Task: estimate the DFT-PBE result for Ba2SnTiO6 [P4mm, No. 99].
Answer: lattice constant a 5.782 Å, lattice constant c 4.215 Å, density 6.330 g/cm³ and mean distance to the nearest neighbour 2.158 Å

Q: What does PET-MAD-S 1.6+D3(BJ) (machine-learned potential) give for YSc3Al4N8 [R-3m]?
A: The elastic constant C44 is 154.0 GPa, the Poisson's ratio (Hill average) is 0.198, the longitudinal speed of sound in a polycrystal is 9.691 km/s, the transverse speed of sound in a polycrystal is 5.946 km/s and the elastic Debye temperature is 905.2 K.

Q: What does DFT-PBE give for PdSn4 [Ccce, No. 68] (under biaxial strain of -2.25% in the (100) plane, other dimensions fixed)?
A: The mean distance to the nearest neighbour is 2.787 Å, the shortest distance from Pd to its first shell of neighbours is 2.787 Å and the longest distance from Pd to its first shell of neighbours is 2.823 Å.

Q: What does PW91 give for LiCdO2 [R-3m]?
A: The density of states within about 0.2 eV of the Fermi level is 1.104 states/eV per atom and the mean Fermi velocity is 1.969 10⁵ m/s.

Task: estimate the DFT (LDA) result for TiSn2S3Se3 [P3m1, No. 156] (remark: doubtful: it includes the strain energy of another functional's geometry).
Answer: formation energy -0.67 eV/atom

Task: estimate the DFT-PBEsol result for LaYO3 [P-3m1, No. 164] (biaxial ε∥ = -3%, (0001) plane).
Answer: energy relative to the unstrained cell 23.10 meV/atom and mean in-plane stress, positive in tension -8.632 GPa

Task: estimate the r2SCANh result for NaCrO2 [C2/m, No. 12].
Answer: theoretical band gap 4.21 eV

Q: What does SevenNet-0 (machine-learned potential) give for MgZnSn2O6 [R3, No. 146] (at 6 GPa)?
A: The volume is 11.4 Å³/atom.

Q: What does DFT-r2SCAN give for Y2TaNbO8 [C2] (remark: doubtful: it includes the strain energy of another functional's geometry)?
A: The formation energy is -3.50 eV/atom.

Task: estimate the DFT (LDA) result for Y3ScO6 [R3, No. 146] (biaxial ε∥ = -0.5%, (10-10) plane) (remark: doubtful).
Answer: hole mass (harmonic mean over directions) 2.708 m_e

Q: What does DFT (LDA) give for Fe4S3Te [P4mm]?
A: The density of states within about 0.2 eV of the Fermi level is 0.646 states/eV per atom and the largest spin moment on one atom is 0.001 μB.

Task: estimate the revPBE result for In3Na5O4 [Pmm2] (+1% uniaxial strain along [010]) (remark: doubtful).
Answer: density of states within about 0.4 eV of the Fermi level 0.126 states/eV per atom

Task: estimate the MACE-MPA-0 (machine-learned potential) result for TaVO4 [P-42_1m, No. 113].
Answer: volume 11.5 Å³/atom

Task: estimate the DFT-PBEsol result for TiTaCo8Cu2 [R3m] (-3% uniaxial strain along [0001]).
Answer: lattice constant a 4.643 Å, lattice constant c 21.87 Å, density 10.10 g/cm³, mean distance to the nearest neighbour 2.385 Å, shortest distance from Cu to its first shell of neighbours 2.616 Å and longest distance from Cu to its first shell of neighbours 2.839 Å

Q: What does DFT-PBE give for LiNbS2 [P-6m2]?
A: The density of states within about 0.4 eV of the Fermi level is 0.327 states/eV per atom.

Q: What does optB88-vdW give for Fe2CoMnNi4 [Pmmm, No. 47]?
A: The magnetic moment is 1.57 μB/atom.

Task: estimate the DFT-PBE result for PdNiSi2 [P21] (-1% biaxial strain in the (010) plane).
Answer: volume 13.0 Å³/atom

Task: estimate the DFT-r2SCAN result for α-Al.
Answer: volume 15.9 Å³/atom
Experimentally, it has a volume of 16.60 Å³/atom (diffraction).

Task: estimate the AM05 result for HfSnO4 [Cmmm, No. 65] (biaxial ε∥ = +0.8%, (100) plane).
Answer: theoretical smallest direct gap 1.844 eV

Task: estimate the rigid-ion Morse (force field) result for alpha-quartz GeO2 [P3_221, No. 154].
Answer: volume 16.6 Å³/atom
Measurements on it find a volume of 13.53 Å³/atom (diffraction).

Task: estimate the rSCAN result for AgBiO3 [R-3, No. 148] (remark: doubtful).
Answer: density of states within about 0.2 eV of the Fermi level 0.197 states/eV per atom

Task: estimate the PET-MAD-S 1.6 (machine-learned potential) result for ZnTe [F-43m].
Answer: formation energy -0.60 eV/atom
Experimentally, it has a formation enthalpy of -28.1 kcal/mol, or -0.609 eV/atom (298 K).

Q: What does PET-OMat-S (machine-learned potential) give for NiAg [P-6m2, No. 187]?
A: The formation energy is 0.28 eV/atom.

Q: What does DFT-PBEsol give for Hf2ZrTiN4 [Cm, No. 8] (biaxial ε∥ = -3%, (010) plane)?
A: The lattice constant a is 10.10 Å, the lattice constant b is 3.216 Å, the lattice constant c is 5.298 Å, the density is 10.83 g/cm³, the mean distance to the nearest neighbour is 2.135 Å and the shortest distance from Hf to its first shell of neighbours is 2.140 Å.

Q: What does DFT-PBE give for Nb4V2C3N3 [P3m1, No. 156]?
A: The density of states within about 0.4 eV of the Fermi level is 0.509 states/eV per atom.

Task: estimate the DFT-PBEsol result for NaLa2FeO6 [R-3, No. 148].
Answer: volume 12.1 Å³/atom

Task: estimate the DFT (LDA) result for AuInTe2 [P-6m2, No. 187] (at 0.5 GPa).
Answer: change in volume -1.237 %

Q: What does GFN1-xTB (tight binding) give for Ge [P4_32_12, No. 96] (under uniaxial strain of +1.2% in the [110] direction)?
A: The lowest optical phonon at the zone centre (negative if imaginary) is 53.04 cm⁻¹.

Q: What does DFT-r2SCAN give for InGa2Al2As5 [Cm]?
A: The volume is 23.8 Å³/atom.

Q: What does DFT-PBEsol give for Hf3SnO8 [P-43m, No. 215]?
A: The lowest optical phonon at the zone centre (negative if imaginary) is 113.1 cm⁻¹, the mean electronic relative permittivity is 5.205, the long-wavelength refractive index (mean over directions) is 2.281 and the birefringence (extraordinary less ordinary index) is 0.000.

Task: estimate the DFT-PBEsol result for Li2TaNbO6 [R3, No. 146] (R3 chemical order, 54% hetero-pairs).
Answer: theoretical band gap 3.04 eV

Task: estimate the DFT-PBEsol result for Li2CdSb [Fm-3m, No. 225].
Answer: lattice constant a 6.699 Å, density 5.480 g/cm³ and mean distance to the nearest neighbour 2.901 Å